{"compound": "B1 CdS", "system": "+1% (110) biaxial strain", "observed": "CdS (F-43m): highest zone-centre phonon 246 cm⁻¹ (film, 4.1 nm, 100 K, in situ resonant Raman)", "method": "PBEsol", "remark": "without LO-TO splitting", "highest-frequency Γ mode without LO–TO splitting [cm-1]": 145}
{"compound": "ZrZn3", "space_group": "P63/mmc", "method": "BLYP", "D(E) averaged from about 0.2 eV below to about 0.2 eV above EF [states/eV per atom]": 0.414}
{"compound": "Ba2SnPbO6", "space_group": "C2/m", "system": "+1% uniaxial strain along [100]", "method": "r2SCAN", "strain-induced change in total energy [meV per atom]": 0.901, "uniaxial stress (tension positive) [GPa]": 1.933}
{"compound": "Al4As3GaN2", "space_group": "I-4m2, tetragonal", "method": "r2SCAN", "formation energy from the elements [eV atom⁻¹]": -0.6}
{"compound": "Cl3Cs2Rb", "space_group": "P-3m1, trigonal", "method": "HSE06", "cell volume per atom [Å³/atom]": 41}
{"compound": "Hf3Cu", "space_group": "P4/mmm", "method": "r2SCAN", "lowest optical phonon frequency at Γ (imaginary shown as negative) [cm-1]": 79.65, "phonon-limited basal-plane resistivity at room temperature [micro-ohm cm]": 43.11, "ρc (phonon-limited, 300 K) [micro-ohm cm]": 84.45, "dimensionless electron–phonon coupling λel-ph": 0.347, "average distance an electron travels between collisions at room temperature [nm]": 4.229}
{"compound": "Al2GaLaN4", "space_group": "Pmm2, orthorhombic", "method": "r2SCAN+D3(BJ)", "remark": "doubtful: it includes the strain energy of another functional's geometry", "formation energy from the elements [eV atom⁻¹]": -1.2}
{"compound": "Rb2AuCl", "space_group": "Fm-3m", "system": "on the lattice of Cs2AuCl", "method": "HSEsol", "calculated band gap Eg [eV]": 3.9}
{"compound": "Mn5Hg2S6Se", "space_group": "Imm2", "method": "HSE06", "remark": "not the ground state", "cell volume per atom [Å³/atom]": 24}
{"compound": "Mo3Pt", "space_group": "Pm-3n, cubic", "system": "in the Nb3Pt lattice", "method": "WC", "remark": "doubtful: the average over energy may be far from the value at the Fermi level itself, and can even change the other way", "D(E) averaged from about 0.2 eV below to about 0.2 eV above EF [states/eV per atom]": 1.251}
{"compound": "AgAl7Ca2", "space_group": "P-4m2, tetragonal", "method": "PBEsol", "remark": "without LO-TO splitting", "highest-frequency Γ mode without LO–TO splitting [cm-1]": 399}
{"compound": "AuLa2Si2Zn", "space_group": "P-6m2, hexagonal", "method": "vdW-DF-C09", "remark": "without LO-TO splitting", "highest-frequency Γ mode without LO–TO splitting [cm-1]": 309}
{"compound": "CdHgSe2", "space_group": "Cm, monoclinic", "system": "+0.75% (001) biaxial strain", "method": "PBEsol", "remark": "without LO-TO splitting", "highest-frequency Γ mode without LO–TO splitting [cm-1]": 180}
{"compound": "Hg5SSe4", "space_group": "R3m, rhombohedral", "method": "PBEsol", "elastic stiffness constant C44 [GPa]": 12.43, "νH": 0.375, "longitudinal wave speed cL in a polycrystal [km/s]": 3.006, "polycrystalline transverse sound velocity [km/s]": 1.343, "elastic Debye temperature θD [K]": 148.3}
{"compound": "As4Rh4SSe3", "space_group": "R3, rhombohedral", "method": "PET-OMAD-S+D3(BJ) (machine-learned potential)", "shear modulus (VRH average) [GPa]": 83.48, "Young's modulus (Voigt–Reuss–Hill average) [GPa]": 211.4, "highest Gamma-point phonon wavenumber of the calculated cell [cm-1]": 347.2, "alloy formation enthalpy from the P213 parent compounds RhAsS and RhAsSe [meV per atom]": 8.072, "νH": 0.266, "longitudinal wave speed cL in a polycrystal [km/s]": 5.638}
{"compound": "chalcopyrite CuInS2", "observed": "thermal conductivity 0.037 W/(cm K) (chalcopyrite)", "method": "r2SCAN", "remark": "doubtful: differences from other cells or methods may come from unequal k-meshes, smearings or other settings", "κl,avg (300 K) [W/m-K]": 8.984, "κ_lat ⊥ c at room temperature [W/m-K]": 8.679, "c-axis κ_lat at room temperature [W/m-K]": 9.592, "directionally averaged lattice thermal conductivity at room temperature without isotope scattering [W/m-K]": 9.018}
{"compound": "PtZr3SSe7", "space_group": "P3m1", "method": "r2SCAN+D3(BJ)", "cell volume per atom [Å³/atom]": 24}
{"compound": "Cl5Cs2Tl", "space_group": "I4mm, tetragonal", "method": "PET-OMAD-S (machine-learned potential)", "formation energy from the elements [eV atom⁻¹]": -1.4}
{"compound": "FeKO6Y2", "space_group": "R-3, rhombohedral", "method": "r2SCAN", "compression modulus [GPa]": 72}
{"compound": "Mg2Y2LuIn", "space_group": "P-3m1", "system": "+1.5% biaxial strain in the (0001) plane, other dimensions held", "method": "PET-OMAD-S (machine-learned potential)", "strain-induced change in total energy [meV per atom]": 4.552, "mean biaxial stress (tension positive) [GPa]": 1.852}
{"compound": "BaIS", "space_group": "Immm, orthorhombic", "method": "MVS", "calculated band gap Eg [eV]": 2.8}
{"compound": "AuBrCa2O2", "space_group": "R-3m, rhombohedral", "system": "-1.5% (0001) biaxial strain", "method": "vdW-DF3-opt2", "cell volume per atom [Å³/atom]": 19}
{"compound": "AsBaHHg", "space_group": "P4/nmm, tetragonal", "system": "-1.5% (001) biaxial strain", "method": "MGGAC", "D(E) averaged from about 0.2 eV below to about 0.2 eV above EF [states/eV per atom]": 0.039}
{"compound": "Rb3SeF", "space_group": "Pm-3m", "method": "SevenNet-l3i5 (machine-learned potential)", "formation energy from the elements [eV atom⁻¹]": -1.7}
{"compound": "SeSn3Te3Zn", "space_group": "Amm2, orthorhombic", "method": "PET-MAD-S 1.6 (machine-learned potential)", "elastic Debye temperature θD [K]": 169.0}
{"compound": "CaMgSe2", "space_group": "P4/mmm, tetragonal", "method": "r2SCAN", "cell volume per atom [Å³/atom]": 24}
{"compound": "Ga2HfTiZr8", "space_group": "I4/mmm, tetragonal", "method": "HISS", "D(E) averaged from about 0.4 eV below to about 0.4 eV above EF [states/eV per atom]": 0.861, "alloy formation enthalpy from the P4/mmm parent compounds Zr4TiGa and Zr4HfGa [meV per atom]": 3.188}
{"compound": "SSn4Sr2Te5", "space_group": "C2/m, monoclinic", "method": "revTPSS", "remark": "doubtful: it includes the strain energy of another functional's geometry", "formation energy from the elements [eV atom⁻¹]": -0.8}
{"compound": "Cu6Ge2S", "space_group": "P-62m, hexagonal", "system": "in the Pd6Ge2S lattice", "method": "r2SCAN", "D(E) averaged from about 0.2 eV below to about 0.2 eV above EF [states/eV per atom]": 0.343}
{"compound": "InN4Sc3", "space_group": "Pm-3m, cubic", "method": "HSE12s", "calculated Eg (direct) [eV]": 1.961}
{"compound": "As2BaNa4", "space_group": "R-3m, rhombohedral", "method": "evGW@r2SCAN", "calculated band gap Eg [eV]": 1.6}
{"compound": "MgGa2SiO6", "space_group": "I4/m", "method": "MS-PBEl", "formation energy from the elements [eV atom⁻¹]": -1.8}